Simulation summary

formula  space group  case  method  volume [Å³/atom]  experiment
PtPd2Cu9  I4/mmm  I4/mmm order with 67% unlike pairs  MACE-MPA-0 (machine-learned potential)  12.9  -
C16H28CuN2O2  C2/c  -2.25% biaxial strain in the (100) plane  rVV10  8.4  unstrained C16H28CuN2O2 (C2/c): volume = 9.14 Å³/atom (173 K, diffraction)
HfN  #194  relaxed from P63/mmc  r²SCAN  11.6  HfN (Fm-3m): volume = 11.53 Å³/atom (diffraction)
TaTi4W5  #123  -  optPBE-vdW  16.3  -